Calculated properties

Rb3KCd2Pb2 (space group Pm) / PET-OMAD-S (machine-learned potential) / enthalpy of formation -0.15 eV/atom
tetragonal Co2FeGe (space group #123) / vdW-DF / magnetic moment per atom 1.30 Bohr magnetons per atom; vs experiment: Co2FeGe (Fm-3m): saturation moment per atom 1.39 μB (at 4.2 or 5 K)
triclinic C20H16Br4FeS8Se8 (space group #2), -2.4% isotropic strain within the (010) plane / LDA / electronic density of states near the Fermi level (within about 0.4 eV) 0.117 states/eV per atom / degree of spin polarisation around E_F -41.38 % / largest local spin magnetic moment μ_spin 3.482 Bohr magnetons
orthorhombic Au2GaGe2 (space group #36) / PBEsol / calculated density 9.893 g/cm^3 / mean distance to the closest neighbouring atom 2.552 Å / lattice parameter a 4.181 Å / b lattice parameter 12.60 Å / unit-cell edge length c 7.760 Å / average distance from the Ge site to its first coordination shell 2.690 Å
tetragonal Al2Te3 (space group #109) / HSE06 / calculated lowest direct bandgap 2.664 eV; vs experiment: Al2Te3 (hexagonal, P63mc): band gap 2.2 eV
tetragonal AsIn4N2Sb (space group #115), uniaxial [100] strain of +1% / HSE06 / calculated energy gap 0.00 eV
tetragonal Fe5Si4W (space group #123) / HSE12s / atomic volume 10.3 Å³/atom
FeNi (space group Pm-3m) / WC / magnetic moment per atom 1.72 Bohr magnetons per atom; vs experiment: FeNi (alloy, Fm-3m): saturation moment per atom 1.64 μB (magnetic induction)
rhombohedral Cs2HgRb2Sb2 (space group #166), +1% isotropic strain within the (0001) plane / PBEsol / hole eff. mass (directional harmonic avg.) 1.101 m_0 / E_strained − E_unstrained 0.670 meV/atom / ⟨σ_∥⟩ (tension positive) 0.217 GPa
monoclinic AgCu4Rh3 (space group #10) / PBEsol / enthalpy of formation 0.11 eV/atom
cubic LiPtRhSc (space group #216) / WC / electronic density of states near the Fermi level (within about 0.2 eV) 0.322 states/eV per atom / mean Fermi velocity ⟨v_F⟩ 7.805 10⁵ m/s
Pd2Ni2GeSi (space group P4mm) / HSE06 / electronic density of states near the Fermi level (within about 0.2 eV) 0.107 states/eV per atom
monoclinic AuBi3O6 (space group #10) / WC / Debye temperature from elastic constants 243.4 K
monoclinic Br2H2OSZr2 (space group #6), shear strain of +1.2% between the [100] and [010] directions / DD-r²SCANH / calculated energy gap 3.64 eV
NaPbRhH6 (space group F-43m) / AM05 / enthalpy of formation -0.11 eV/atom
monoclinic Mo2Te6W (space group #12) / TM / electronic density of states near the Fermi level (within about 0.2 eV) 0.594 states/eV per atom
rhombohedral Fe6IrSi (space group #166), at the lattice parameters of Fe6IrGa / PET-OMat-S (machine-learned potential) / polycrystalline shear modulus in the Voigt-Reuss-Hill approximation 61.35 GPa / polycrystalline Young's modulus (Hill) 161.8 GPa / elastic modulus C11 266.8 GPa / elastic modulus C12 99.23 GPa / elastic modulus C13 80.29 GPa / elastic modulus C33 284.8 GPa
CsMg3CdSb3 (space group Pmm2) / r2SCAN / v_t (polycrystal) 1.857 km/s / Debye temperature from elastic constants 192.3 K
tetragonal Co2MoTi (space group #119), at 10 GPa / r2SCAN / electronic density of states near the Fermi level (within about 0.2 eV) 0.906 states/eV per atom / mean Fermi velocity ⟨v_F⟩ 2.816 10⁵ m/s / H − H(I4/mmm) 66.67 meV/atom
hexagonal CaO3Pd (space group #194), at 4 GPa / r²SCAN-L / atomic volume 12.3 Å³/atom
CsKNaAs (space group P-3m1) / LDA / atomic volume 33.0 Å³/atom
monoclinic Ge3Se4 (space group #12), under biaxial strain of +1.6% in the (010) plane, other dimensions fixed / r2SCAN / electronic density of states near the Fermi level (within about 0.2 eV) 0.359 states/eV per atom / E_strained − E_unstrained 3.753 meV/atom / ⟨σ_∥⟩ (tension positive) 1.694 GPa
tetragonal ordered Cd0.6Mg0.4S0.6Te0.4 (space group #119) / r2SCAN / bulk modulus B 50 GPa
rhombohedral Al3As2B2N3 (space group #160) / r2SCAN / calculated density 3.865 g/cm^3 / mean distance to the closest neighbouring atom 1.826 Å / lattice parameter a 3.015 Å / unit-cell edge length c 48.21 Å / average of the 4 shortest interatomic distances from the N site 1.826 Å